The (11-20) face of AsGa3InP3 (R3m) (t_film = 9.9 Å) was studied in HISS, where its theoretical band gap equals 1.74 eV.

Within BEEF-vdW, the (100) face of Cd2S2Se3Zn3 (Imm2) (t_film = 4.0 Å) is found to have a theoretical band gap of 2.04 eV.

Within MS2, the (010) face of Al2As3Ga (Pmn2_1) (t_film = 12.1 Å) is found to have a theoretical band gap of 1.18 eV.

A two-dimensional crystal of S4Se2Sn3 (R3) (2 layers thick) was studied in GW (G0W0@r²SCAN), where its theoretical band gap equals 2.45 eV.

Within BLYP, a (100) film of Fe2Pd3Ni (about 12 Å thick ({112} on the underlying tetragonal axes), with Ru for the outermost Fe) is found to have a theoretical band gap of 0.00 eV.

The (100) face of Cd3Mg2S3Se2 (Imm2) (t_film = 6.2 Å) was studied in SG4, where its theoretical band gap equals 1.75 eV.

Within HSE06, Rb2InBiI6 (R3) is found to have a theoretical band gap of 1.65 eV.

The (100) face of EuFeO3 (Pnma) (t_film = 10.7 Å) was studied in HSE06 (remark: not the ground state; doubtful: the run may have ended in a false, metastable or unconverged electronic or spin state), where its theoretical band gap equals 0.00 eV. In experiments on EuFeO3 (Pnma), the band gap is 2.39 eV (nanostructure, diffuse reflectance).